[r2SCAN+rVV10] orthorhombic SnCl4·2H2O in Pbcn: shear modulus = 8.0 GPa, Young's modulus E = 20.0 GPa, negative ratio of transverse to axial strain = 0.26, calculated density = 2.74 g cm⁻³, bulk modulus B = 12.2 GPa, universal anisotropy factor AU = 0.97
[DFT (r2SCAN)] monoclinic AsP2SY4 in P2/m: shear modulus = 63.1 GPa, Young's modulus E = 153 GPa, negative ratio of transverse to axial strain = 0.22, calculated density = 4.75 g cm⁻³, bulk modulus B = 90.0 GPa, universal anisotropy factor AU = 0.44
[r2SCAN+rVV10] C7H15NaO7Te in P21: shear modulus = 10.2 GPa, Young's modulus E = 26.1 GPa, negative ratio of transverse to axial strain = 0.28, calculated density = 2.12 g cm⁻³, bulk modulus B = 19.4 GPa, universal anisotropy factor AU = 0.37
[DFT (r2SCAN)] tetragonal MnNbPt6 in P4/mmm: shear modulus = 101 GPa, Young's modulus E = 266 GPa, negative ratio of transverse to axial strain = 0.32, calculated density = 17.8 g cm⁻³, bulk modulus B = 245 GPa, universal anisotropy factor AU = 0.38
[r2SCAN+rVV10] PdSiTe4 in C2/m: shear modulus = 23.4 GPa, Young's modulus E = 59.8 GPa, negative ratio of transverse to axial strain = 0.28, calculated density = 6.82 g cm⁻³, bulk modulus B = 40.1 GPa, universal anisotropy factor AU = 1.7
[DFT (r2SCAN)] orthorhombic CoCrP2 in Pmn2_1: shear modulus = 105 GPa, Young's modulus E = 257 GPa, negative ratio of transverse to axial strain = 0.22, calculated density = 5.81 g cm⁻³, bulk modulus B = 151 GPa, universal anisotropy factor AU = 0.20
[DFT (r2SCAN)] rhombohedral MgS in R3m: shear modulus = 21.2 GPa, Young's modulus E = 56.8 GPa, negative ratio of transverse to axial strain = 0.34, calculated density = 2.06 g cm⁻³, bulk modulus B = 59.9 GPa, universal anisotropy factor AU = 0.29 [experiment: MgS (Fm-3m): bulk modulus = 78.9 GPa (powder, high-pressure equation of state); MgS (cubic, Fm-3m): density = 2.68 g/cm³ (theoretical density)]
[DFT (r2SCAN)] CaScAu2Si2 in P-6m2: shear modulus = 54.4 GPa, Young's modulus E = 135 GPa, negative ratio of transverse to axial strain = 0.25, calculated density = 7.69 g cm⁻³, bulk modulus B = 80.4 GPa, universal anisotropy factor AU = 0.57
[DFT (r2SCAN)] double perovskite La2O6TiZn: shear modulus = 72.8 GPa, Young's modulus E = 190 GPa, negative ratio of transverse to axial strain = 0.31, calculated density = 6.54 g cm⁻³, bulk modulus B = 164 GPa, universal anisotropy factor AU = 0.21
[DFT (r2SCAN)] KHPO3F in P21: shear modulus = 9.6 GPa, Young's modulus E = 25.1 GPa, negative ratio of transverse to axial strain = 0.31, calculated density = 2.37 g cm⁻³, bulk modulus B = 21.0 GPa, universal anisotropy factor AU = 0.79
[r2SCAN+rVV10] monoclinic AsIn3Te3 in Cm: shear modulus = 17.6 GPa, Young's modulus E = 45.0 GPa, negative ratio of transverse to axial strain = 0.28, calculated density = 5.68 g cm⁻³, bulk modulus B = 33.3 GPa, universal anisotropy factor AU = 0.98
[DFT (r2SCAN)] trigonal AlO3Sn in P-31m: shear modulus = 49.7 GPa, Young's modulus E = 131 GPa, negative ratio of transverse to axial strain = 0.31, calculated density = 4.66 g cm⁻³, bulk modulus B = 114 GPa, universal anisotropy factor AU = 2.4